We ran HSE06 on barium sulphide (space group P6_3/mmc) and found that its C33 is 101.3 GPa, its C44 is 23.51 GPa, its ν (Hill average) is 0.272, its longitudinal sound speed in the polycrystalline material is 4.107 km s⁻¹, its aggregate shear-wave velocity VS is 2.297 km s⁻¹ and its ΘD (elastic) is 239.0 K.
When NiAs-type TiTe (space group P63/mmc) (at 1.5 GPa) is calculated with optB86b-vdW, the near-Fermi-level density of states (DOS, window half-width ≈ 0.2 eV) is 0.674 states/eV per atom and the Fermi-surface average of vF is 2.076 10⁵ m/s.
We ran PBEsol on Mn2IrRh2PtAl2 (space group P-4m2) and found that its B0 is 219 GPa.
When PbAs4Se7 (space group P-3m1) is calculated with HSE06, the calculated direct gap Eg,dir is 0.719 eV.
When magnesium metasilicate post-perovskite (space group Cmcm) (at 4.5 GPa) is calculated with PET-OMat-S (machine-learned potential), the atomic volume is 8.2 Å³ per atom. In experiments on MgSiO3 (Pbca) at ambient pressure, the volume is 10.42 Å³/atom (diffraction).
We ran r2SCANh+SOC on ZrCl2 (space group Fmm2) and found that its calculated direct gap Eg,dir is 2.056 eV.
When GaAl4P2As3 (space group R3m) (+5.4% shear strain between [11-20] and [0001]) is calculated with PBEsol+D3, the calculated direct gap Eg,dir is 1.549 eV.
When InAlSbAs (space group P3m1) is calculated with LDA, the atomic volume is 27.9 Å³ per atom.